| Crystal | Space group | Case | experiment | Functional | Remark | Computed band gap [eV] |
|---|---|---|---|---|---|---|
| Ga5N2P2As | Imm2 | - | - | MN15-L | - | 1.07 |
| ferroelectric LN | - | +2.25% shear strain between [0001] and [11-20] | unstrained LiNbO3 (R3c): band gap 4.0 eV (approximate value) | r²SCAN | - | 3.96 |
| ZrTaSe4 | P-3m1 | - | - | v2-sregTM | - | 0.00 |
| C16H4Cl4N4 | P-1 | +0.5% biaxial strain in the (010) plane | - | GW (G0W0@HSE06) | - | 3.36 |
| Bi2Ge3S3Te3 | R3m | - | - | MS1 | - | 0.00 |
| Mg4La4N4SO3 | Cm | +1.5% biaxial strain in the (001) plane | - | PBEsol0 | - | 2.45 |
| In4Al2NAs5 | P3m1 | -3% biaxial strain in the (0001) plane, other dimensions held | - | HSE06 | - | 0.00 |
| 3R-copper(I) aluminate | - | +2% uniaxial strain along [0001] | - | HSE06 | - | 3.28 |
| TiPdGe | Pnma | - | - | vdW-DF-C09 | - | 0.00 |
| dicobalt trisulfide | R-3c | on the lattice of Mn2S3 | - | HSE06 | doubtful | 0.93 |
| C14H14Cl2N2OZn | P-1 | - | - | GW (G0W0@PBEsol) | - | 3.82 |
| TaMoSi2C4 | P3m1 | P3m1 order with 40% unlike pairs | - | HSE06 | - | 0.00 |
| PbSc2ZrO6 | R32 | - | - | GW (G0W0@PBE) | - | 3.37 |
| MgZrAg | P4/nmm | - | - | HSE06 | - | 0.00 |
| C4H8N2S2 | C2/c | at 6 GPa | - | r²SCAN+rVV10 | - | 3.48 |
| reidite (ZrSiO4) | I41/a | - | ZrSiO4 (phase not stated): band gap 6.5 eV | CAM-B3LYP | - | 9.40 |
| ZnO2 | Pa-3 | - | ZnO2 (Pa-3): band gap 4.6 eV (nanostructure, optical absorption) | RS-DDH | doubtful: the k-points may have missed a band edge, or a crossing of bands | 5.16 |
| LaBi2O4Cl | P4/mmm | +0.5% biaxial strain in the (001) plane | unstrained LaBi2O4Cl (P21/c): band gap 2.79 eV (powder, optical absorption edge) | HSE06 | - | 2.14 |
| Bi2Ga2Te3S3 | Pm | on the lattice of Bi2In2Te3S3 | - | r²SCAN+rVV10 | - | 0.29 |
| ZrPdSi | Pnma | +4.5% biaxial strain in the (001) plane, other dimensions held | - | r²SCAN | - | 0.00 |
| CsHgN3O6 | R3 | -4.5% biaxial strain in the (0001) plane, other dimensions held | - | HSEsol | - | 2.85 |
| HfSnSe2Te2 | Pm | - | - | rev-vdW-DF2 | - | 0.00 |
| CsLaPbF6 | P321 | P3 order with 40% unlike pairs | - | HSE06 | - | 6.32 |
| Sn7S2Se2Te3 | R-3m | - | - | HSE06 | - | 0.00 |
| Au2GaTe3 | Cc | - | - | HSE06 | - | 0.00 |
| Pb2Hg2S3Te | Pmmm | on the lattice of Cd2Hg2S3Te | - | HSE06 | - | 0.00 |
| Ta6CrOsRu4 | Immm | - | - | r²SCAN | - | 0.00 |
| OF2 | Pnma | - | - | rev-vdW-DF2 | - | 2.25 |
| InAlAs2 | P3m1 | -1% biaxial strain in the (11-20) plane | - | DD-RSH-CAM | - | 1.37 |
| CdZr3C2 | P63/mmc | - | - | LDA | - | 0.00 |
| KNa2YCl6 | R3 | - | - | MN12-SX | - | 6.17 |
| LiCaLuF6 | P3 | +1.6% uniaxial strain along [1-100], other dimensions held | - | vdW-DF-cx | - | 7.86 |